Computed values

According to DFT (r2SCAN), Lu5Se4 in R-3m has a mean atomic volume of 23.4 Å³/atom.

At the rev-vdW-DF2 level, La2TeI2 in R-3m shows a mean atomic volume of 38.2 Å³/atom.

According to DFT (r2SCAN), Ga2SiTe in I-42d has a mean atomic volume of 25.8 Å³/atom.

At the DFT (PBEsol) level, ScRu3Al2 in Cmmm shows a mean atomic volume of 14.1 Å³/atom.

At the r2SCAN+rVV10 level, Sc4Se3S2 in C2/m shows a mean atomic volume of 21.2 Å³/atom.

According to DFT (r2SCAN), Sr3B2S6 in C2/c has a mean atomic volume of 23.4 Å³/atom. Measurements on it find a volume of 23.05 Å³/atom (diffraction).

At the DFT (r2SCAN) level, Ca2Mg(BO3)2 in C2/m shows a mean atomic volume of 10.3 Å³/atom.

According to r2SCAN+U, Mg2Co3O8 in P-1 has a mean atomic volume of 9.7 Å³/atom.